K3TaNb2O9 (Cm), +3% biaxial strain in the (001) plane | PBE0@PBE | calculated smallest direct gap: 5.236 eV
MnSiO3 (R-3) | MS2 | largest spin moment on one atom: 4.474 μB
InGaAs2 (P3m1), same cell size and shape as InGaSb2 | PBE+D4 | bulk modulus: 17 GPa
Pb3ZrSn2O9 (Pmm2), +1% biaxial strain in the (001) plane, other dimensions held | HSE06@PBE | calculated band gap: 2.9 eV
zinc-blende CuO | r²SCAN | lattice constant a: 4.469 Å | density: 5.918 g/cm³ | mean distance to the nearest neighbour: 1.935 Å [experiment: CuO (C2/c): density 6.4 g/cm³ (293 to 298 K)]
cubic BaZrO3 | PBE (remark: without LO-TO splitting) | highest zone-center phonon frequency: 469 cm⁻¹ [experiment: highest zone-centre phonon 516 cm⁻¹ (cubic perovskite, single crystal, infrared reflectivity with Kramers-Kronig analysis)]
NbMo2 (I4/mmm) | PET-OMAD-S (machine-learned potential) (remark: without LO-TO splitting) | highest zone-center phonon frequency: 255 cm⁻¹
TaNbTiN3 (Amm2) | SCAN | density of states within about 0.2 eV of the Fermi level: 0.485 states/eV per atom